## rocksalt RbBr (Fm-3m)
BLYP results
remark: of the electrons alone, at long wavelengths
refraction index: 1.54
optical anisotropy Δn: 0.000
lab value: refractive index = 1.55 (rocksalt, single crystal)

## Cd2SiO4 (Fddd)
vdW-DF3-opt2 results
unit cell dimension a: 6.031 Å
cell length b: 9.838 Å
unit-cell edge length c: 11.896 Å
lab value: a = 6.011 Å (single crystal, single-crystal X-ray diffraction, on the paper's own axes)

## monoclinic LaVO4, using the r²SCAN-relaxed structure
DD-RSH-CAM with spin-orbit coupling results
calculated band gap Eg: 6.7 eV
lab value: band gap = 3.5 eV (monoclinic monazite, powder)

## Li2MoO3(TeO3) (P21/c)
DFT-r2SCAN results
enthalpy of formation: -1.9 eV/atom

## Ta4AlC3 (P63/mmc)
revPBE+D3 results
remark: without LO-TO splitting
highest phonon wavenumber at q = 0 (without LO–TO splitting): 701 cm^-1
lab value: highest zone-centre phonon = 685 cm⁻¹ (α, highest Raman-active mode, E1g, Raman spectroscopy)

## rubidium gold chloride RbAuCl4 (C2/c), geometry from r2SCAN plus rVV10 nonlocal correlation
r2SCANh results
calculated band gap Eg: 2.9 eV
lab value: optical gap = 2.37 eV (layered ABX4 type, monoclinic, powder absorption spectroscopy)

## 3R-CuInO2
PBE0 results
calculated minimum direct energy gap: 3.40 eV

## C14 ZrAl2 (P63/mmc)
rev-vdW-DF2 results
atomic volume: 18 Å^3/atom